DFT results

crystal; space group; system; functional; remark; calculated energy gap [eV]; expt.
Na3LiTi4Ir4Sn4; P-43m; -; GGA-PBEsol; -; 0.92; -
HfGeSe; No. 129; (100) surface plane, 14.7 Å thin film; HSE; -; 0.00; -
iron niobium oxide (Fe2Nb2O7); No. 12; (110) surface plane, 10.0 Å thin film; r²SCAN+rVV10; -; 0.57; -
Rb2CuAuCl2Br4; No. 139; -; r²SCANh; -; 0.93; -
cesium nickel bromide (CsNiBr3); No. 194; (11-20) surface plane, 11.1 Å thin film; LDA; -; 0.16; -
intermetallic ScIr2Co; No. 12; -; r²SCAN+rVV10; -; 0.00; -
InGa3Al4N6P2; Cm; -; GW (G0W0@r²SCAN); -; 0.83; -
Mo3Se4Te2; Cm; -; HSE; -; 1.28; -
intermetallic Sc5Cu4Al; -; (101)-cut slab, approximately 13 Å thick, {510} in cubic notation, with gold replacing the outermost copper; HSE; -; 0.00; -
UAl3; Pm-3m; -; GGA-PBEsol; not the ground state; 0.00; band gap 0 eV (a metal, no gap)
intermetallic YPt5Al2; No. 139; -; HSE; -; 0.00; -
intermetallic Ca6Pt5Au; No. 71; (001) surface plane, 14.7 Å thin film; HSE; -; 0.00; -
intermetallic Au3Ag; No. 139; -; r²SCAN; -; 0.00; -
niobium telluride (NbTe4); No. 124; -; GGA-PBEsol; -; 0.00; band gap 0 eV (metallic, no gap)
Ag4Zn5Al; P4/mmm; (110) surface, 5.9 Å film; HSE; -; 0.00; -
IrBiTe; P213; (001) surface, 6.5 Å film; HSE; -; 0.76; -
intermetallic Ag3Cu7; No. 123; (110) surface plane, 6.0 Å thin film; GGA-PBEsol; -; 0.00; -
HfZrMoZn; F-43m; (110) surface, 7.0 Å film; r²SCAN+SOC; -; 0.00; -
intermetallic Mg4Pt2Ag; No. 166; -; r²SCAN+SOC; -; 0.00; -
Y2SbTe; No. 123; (110) surface plane, 9.2 Å thin film; HSE; -; 0.00; -
intermetallic AgCu2Zn3; No. 123; (110) surface plane, 6.0 Å thin film; HSE; -; 0.00; -
Ru2NiAl2; I4mm; (110) surface, 8.3 Å film; HSE12; -; 0.00; -
intermetallic PtAuAg2; No. 187; (11-20) surface plane, 8.4 Å thin film; r²SCAN; -; 0.00; -
intermetallic SrPd5Bi2; -; (001)-cut slab, about 12 Å thick, orientation given in the ordered crystal's axes, with arsenic in place of the outermost bismuth; GGA-PBEsol; -; 0.00; -
intermetallic Mg3IrAu2; No. 123; (101) surface plane, 15.0 Å thin film; HSE; -; 0.00; -
zirconium mercury sulfide (ZrHgS2); No. 166; (11-20) surface plane, 5.4 Å thin film; GW (G0W0@r²SCAN); -; 2.81; -
intermetallic Ta3Mo; No. 225; (110) surface plane, 6.9 Å thin film; r²SCAN; -; 0.00; -
BaCaZn; P4/mmm; (110) surface, 10.9 Å film; SOGGA; -; 0.00; -
BaCa3Ag4Se2Te2F4; No. 107; -; HSE; -; 1.86; -
Bi3Sb2Te2; C2/m; (100) surface, 21.6 Å film; r²SCAN; -; 0.00; -
1T-PdSe2; -; 2D sheet, 1 monolayer; HSE06+D3(BJ); -; 1.08; PdSe2 (puckered pentagonal layered, Pbca): optical gap 0.9 eV (few layers, film, 5 layers, 300 K, optical absorption)
Ni2InGa2; P-3m1; (0001) surface, 9.7 Å film; WC; -; 0.00; -